| compound | symmetry | case | theory | volume [Å³ per atom] | observed |
|---|---|---|---|---|---|
| Pd2AlCu | P4/mmm | 1 + 1 superlattice | GGA-PBEsol | 13 | - |
| ordered Hf<sub>0.5</sub>Zr<sub>0.5</sub>NiCuAl | P3m1, No. 156 | 1/1 superlattice | GGA-PBEsol | 15 | - |
| CaPb2Te3 | Immm | - | SevenNet-0 (machine-learned potential) | 35 | - |
| CuInTe2 | Pmn21 | - | GGA-PBEsol | 30 | CuInTe2 (I-42d): volume 29.33 Å³/atom (diffraction) |
| BaAuSn | Pnma, No. 62 | - | HSE06 hybrid DFT | 29 | - |
| Hf2Ti2Te3Se3 | P-1 | 2 + 2 superlattice | SevenNet-l3i5 (machine-learned potential) | 24 | - |
| Sc3InSe3S3 | R3 | 1 + 1 superlattice | GGA-PBEsol | 22 | - |
| ordered Mg<sub>0.5</sub>Cd<sub>0.5</sub>GeP<sub>2</sub> | R3m, No. 160 | 2/2 superlattice | PET-MAD-S 1.6 (machine-learned potential) | 23 | - |
| CeZrS<sub>4</sub> | P4/mmm, No. 123 | 1/1 superlattice | GGA-PBEsol | 21 | - |
| CdTeSe<sub>2</sub> | C2/m, No. 12 | - | GGA-PBEsol | 26 | - |
| LaYAg<sub>2</sub> | Fm-3m, No. 225 | - | r2SCAN meta-GGA | 26 | - |
| RbK2Cu3P2 | R-3m | - | HSE06 hybrid DFT | 24 | - |